[RS-DDH] HfSi4C5 (P3m1): computed smallest direct gap = 2.004 eV
[MACE-MPA-0 (machine-learned potential)] BiY₆O₁₂ (R-3, rhombohedral), -4.5% biaxial strain in the (11-20) plane, other dimensions held: ΔE vs. the undeformed cell = 62.88 meV atom⁻¹, mean biaxial stress (tension positive) = -17.23 GPa
[AM05] Li2CdTi6C3 (Cm): density of states N(E) averaged over approximately EF ± 0.4 eV = 0.711 states/eV per atom, largest local spin magnetic moment μ_spin = 0.000 μ_B
[DFT-LDA] Mg₂KCsSbAs (Imm2, orthorhombic): E_form = -0.7 eV per atom
[SevenNet-l3i5 (machine-learned potential)] AgTi₂ (I4/mmm, tetragonal), -1.5% uniaxial strain along [001], other dimensions held (remark: without LO-TO splitting): highest Γ-point phonon frequency = 278 cm^-1
[DD-RSH-CAM] beta-cristobalite SiO2 (I-42d), +1.5% biaxial strain in the (100) plane: computed band gap = 11.0 eV; vs experiment: unstrained SiO2 (hexagonal, P3121): band gap = 8.9 eV (direct)
[DFT-LDA] KGaPH (P3m1): harmonic mean of the directional hole effective masses = 0.494 m_e, G_VRH = 28.43 GPa, Hill-averaged Young's modulus = 69.70 GPa, elastic modulus C11 = 116.6 GPa, elastic modulus C12 = 31.65 GPa
[vdW-DF-cx] Zn₄Nb₃Hf (I4/mmm, tetragonal) (remark: without LO-TO splitting): highest Γ-point phonon frequency = 257 cm^-1
[HSE06 hybrid DFT] molybdenum dinitride (P-6m2, hexagonal), at 8 GPa: computed smallest direct gap = 1.867 eV
[r2SCAN meta-GGA] Zn₅Se₃Te₂ (Imm2, orthorhombic): volume per atom = 25 Å3/atom
[GGA-PBEsol] Al₃PtTa₂ (P3m1, trigonal): volume per atom = 16 Å3/atom
[r2SCAN meta-GGA] NaBO2 (Cmc21), +3% uniaxial strain along [010], other dimensions held (remark: without LO-TO splitting): highest Γ-point phonon frequency = 1448 cm^-1
[HSE06 hybrid DFT] InZn₃ScO₆ (R3m, rhombohedral), at 2 GPa: computed band gap = 3.1 eV
[r2SCAN meta-GGA] ZrTiZn (P4/mmm): ρλ figure of merit for c-axis transport = 19.66 10⁻¹⁶ Ω m²
[MACE-MPA-0 (machine-learned potential)] Sc3HfAl8 (P3m1): bulk modulus K = 107 GPa
[GGA-PBEsol] RbK₃Ge₂As₄ (Cm, monoclinic), -2% uniaxial strain along [100]: computed smallest direct gap = 0.953 eV
[LAK] CdSnF6 (Fm-3m): volume per atom = 19 Å3/atom; vs experiment: CdSnF6 (R-3): volume = 15.06 Å³/atom (diffraction)
[B3LYP] TlKH₂Br₄ (I422, tetragonal): min. optical phonon freq. at Γ (imag. as negative) = 14.44 cm^-1
[LAK] cubic boron nitride: computed band gap = 5.5 eV; vs experiment: band gap = 6.0 eV (cubic)
[GGA-PBEsol] AuNaK₂F₆ (Fm-3m, cubic) (remark: doubtful: a missing or small moment may come from starting with too little spin, or none): min. optical phonon freq. at Γ (imag. as negative) = -179.0 cm^-1
[rev-vdW-DF2] ZrCs₂Br₅I (I4mm, tetragonal), -1.6% biaxial strain in the (100) plane: volume per atom = 37 Å3/atom
[PET-OMat-S (machine-learned potential)] CuAuPt₂ (P4/mmm, tetragonal): E_form = 0.0 eV per atom
[LAK] Au₂Nb (P6/mmm, hexagonal), at 4 GPa: density of states N(E) averaged over approximately EF ± 0.2 eV = 0.284 states/eV per atom, Fermi-surface average of vF = 6.638 10⁵ m/s
[GGA-PBEsol] Au₃PtRu₂V₂ (Fmmm, orthorhombic) (remark: doubtful: the cell and its end members may not have kept one structure): formation energy referenced to the P4/mmm phases of VRuPt₂ and VRuAu₂ = 24.89 meV atom⁻¹
[GGA-PBEsol] Sn₂Hf (Cmcm, orthorhombic): min. optical phonon freq. at Γ (imag. as negative) = 60.54 cm^-1
[r²SCAN+rVV10] Zn₅Fe (R32, rhombohedral) (remark: not the ground state): volume per atom = 13 Å3/atom
[HSE06+D3] Se5S3 (P1), at 8 GPa: min. optical phonon freq. at Γ (imag. as negative) = 43.53 cm^-1
[SevenNet-0 (machine-learned potential)] Hg₅Mg₂Se₂Te₅ (R3m, rhombohedral): E_form = -0.4 eV per atom
[DD-r²SCANH+SOC] CdSiF6 (R-3): computed band gap = 11.4 eV
[PET-OMAD-S (machine-learned potential)] ZnSrSi₃ (I4mm, tetragonal): min. optical phonon freq. at Γ (imag. as negative) = 108.3 cm^-1
[r2SCAN meta-GGA] CdZn4STe4 (I-4), on the lattice of MgZn4STe4: mean nearest-neighbour distance = 2.522 Å, mean Cd-site bond distance (CN = 4) = 2.797 Å
[PET-OMat-S+D3(BJ) (machine-learned potential)] InLiC (F-43m, cubic): G_VRH = 69.40 GPa, Hill-averaged Young's modulus = 166.0 GPa, elastic modulus C11 = 218.5 GPa, elastic modulus C12 = 27.12 GPa, elastic modulus C44 = 55.84 GPa, Hill-averaged Poisson ratio = 0.196